Nb3Al2Mo4 (space group P-3m1) (uniaxial [1-100] strain of -3%) was studied in HSE06 (remark: doubtful: the k-mesh, or the interpolation on it, may be too coarse), where its density of states N(E) averaged over approximately EF ± 0.2 eV equals 0.405 states/eV per atom.

NdScAs (space group I4/mmm) was studied in r2SCAN (remark: doubtful: the cell isn't fully relaxed), where its density of states N(E) averaged over approximately EF ± 0.2 eV equals 1.049 states/eV per atom, its spin polarization near EF equals 74.57 % and its maximum local spin moment equals 3.232 μB.

Within LDA, Al4BN4As (space group R3m) (at 1 GPa) is found to have a density of states N(E) averaged over approximately EF ± 0.2 eV of 0.087 states/eV per atom.

Within PBEsol, Cr2PtB2 (space group Immm) (lattice parameters set to Cr2NiB2 values) is found to have a density of states N(E) averaged over approximately EF ± 0.2 eV of 0.637 states/eV per atom.

Hf2S3Se (space group Fmm2) (at p = 12 GPa) was studied in optB86b-vdW, where its density of states N(E) averaged over approximately EF ± 0.2 eV equals 0.427 states/eV per atom.

HfPtNi2Al4 (space group R3m) was studied in HSE06, where its density of states N(E) averaged over approximately EF ± 0.2 eV equals 0.402 states/eV per atom.

Within optB88-vdW, Fe5CoNi (space group Cm) (biaxially strained by -3% in the (100) plane) is found to have a density of states N(E) averaged over approximately EF ± 0.2 eV of 0.922 states/eV per atom, a spin polarization near EF of -57.36 % and a maximum local spin moment of 2.630 μB.

Within vdW-DF3-opt2, Sc4RhPt2Ga (space group R-3m) is found to have a density of states N(E) averaged over approximately EF ± 0.2 eV of 0.608 states/eV per atom.

Within PBEsol, Sc3CuPd (space group P2/m) is found to have a density of states N(E) averaged over approximately EF ± 0.2 eV of 1.013 states/eV per atom, a Voigt–Reuss–Hill shear modulus of 31.92 GPa, a Young's modulus (Voigt–Reuss–Hill average) of 85.24 GPa, a VRH Poisson's ratio of 0.335, an aggregate compressional wave velocity VP of 4.994 km s⁻¹ and an aggregate shear-wave velocity VS of 2.487 km s⁻¹.

Within r2SCAN, Mg2ZnAl (space group P63/mmc) (remark: doubtful) is found to have a density of states N(E) averaged over approximately EF ± 0.2 eV of 0.299 states/eV per atom.

Within PBEsol, MnCo7 (space group P-6m2) (remark: doubtful) is found to have a density of states N(E) averaged over approximately EF ± 0.2 eV of 0.936 states/eV per atom, a spin polarization near EF of -35.53 %, a Voigt–Reuss–Hill shear modulus of 128.9 GPa, a Young's modulus (Voigt–Reuss–Hill average) of 325.2 GPa, an elastic stiffness coefficient c11 of 409.4 GPa and an elastic stiffness coefficient c12 of 158.1 GPa.

RuNi2Cu2Al5 (space group P4mm) was studied in LDA, where its density of states N(E) averaged over approximately EF ± 0.2 eV equals 0.281 states/eV per atom.

Within r2SCAN, KAgCl3 (space group R-3c) (biaxially strained by +0.8% in the (0001) plane) is found to have a density of states N(E) averaged over approximately EF ± 0.2 eV of 0.272 states/eV per atom, an E_strain of 0.434 meV per atom and a mean in-plane stress σ∥ (positive = tensile) of 0.409 GPa.

FeAl (space group Pm-3m) was studied in r2SCAN (remark: doubtful: the cell's symmetry or starting geometry may have kept it from a lower structure), where its density of states N(E) averaged over approximately EF ± 0.2 eV equals 1.393 states/eV per atom, its average vF equals 2.920 10⁵ m/s, its spin polarization near EF equals -76.49 % and its maximum local spin moment equals 2.186 μB. In experiments on FeAl (Pm-3m), the ordered moment is 0 μB (for Fe).

Rh2Pd3 (space group R-3m) (at 8 GPa) was studied in rSCAN, where its density of states N(E) averaged over approximately EF ± 0.2 eV equals 1.627 states/eV per atom.

Within PBEsol, Zr5RuFe4 (space group P4/mmm) (lattice parameters set to Ti5RuFe4 values) is found to have a density of states N(E) averaged over approximately EF ± 0.2 eV of 0.486 states/eV per atom.